DFT results

r²SCAN run on CaHf4N6 [Cmcm] finished: calculated Eg = 1.0 eV
r2SCANh run on Sr8Hf7ZrN16 [C2/m] finished: calculated Eg = 1.2 eV
HSE06 run on CdSe2O5 [C2/c] finished: calculated Eg = 4.6 eV
r²SCAN run on CuScW2O8 [C2/c] finished: calculated Eg = 0.9 eV
HSE06 run on HgGaSbTe [Pmn2_1] finished: calculated Eg = 0.4 eV
r2SCAN+rVV10 run on Ta3Te2 [I4/mmm] finished: calculated Eg = 0.0 eV
HSE06 run on Zr7SnMo16O64 [C2/m] finished: calculated Eg = 4.5 eV
HSE06 run on Cu2HgSnTe3S [Cm] finished: calculated Eg = 0.3 eV
r2SCAN+rVV10 run on Sc2BiO [P6_3/mmc] finished: calculated Eg = 0.0 eV
HSE06 run on Ba3Ta5O15 [P4/mbm] finished: calculated Eg = 0.0 eV
DD-r2SCANH with spin-orbit coupling run on KZnAs [P6_3/mmc] finished: calculated Eg = 1.3 eV
an optimally tuned hybrid with spin-orbit coupling run on petedunnite (CaZnSi2O6) [C2/c] finished: calculated Eg = 7.8 eV
r2SCANh run on La11YIn8Ga12O48 [F222] finished: calculated Eg = 4.4 eV
DD-r2SCANH with spin-orbit coupling run on La2MgSnO6 [P2_1/c] finished: calculated Eg = 7.0 eV
DD-r2SCANH with spin-orbit coupling run on Sr2SiTe2Se2 [P21/m] finished: calculated Eg = 2.2 eV
r²SCAN run on Cs2Hf2O5 [C2/m] finished: calculated Eg = 4.6 eV
HSE06 run on Sr3Ga2O6 [P2_1/c] finished: calculated Eg = 4.3 eV
HSE06 run on olivine-type CaYGaO4 finished: calculated Eg = 5.4 eV
r2SCAN+D4 run on Th [Fm-3m] finished: calculated Eg = 0.0 eV; vs experiment: band gap 0 eV (a metal, no gap)
DD-r2SCANH with spin-orbit coupling run on Ba3SiS5 [Pnma] finished: calculated Eg = 4.5 eV
HSE06 run on Mg3Al9O15N [Pm] finished: calculated Eg = 5.8 eV
G0W0 with spin-orbit coupling run on PbTiO4 [I4_1md] finished: calculated Eg = 2.4 eV
HSE06 run on GaCrTeO6 [P4_2nm] finished: calculated Eg = 3.5 eV
r2SCANh run on PbZn11Mo12O48 [C2] finished: calculated Eg = 2.3 eV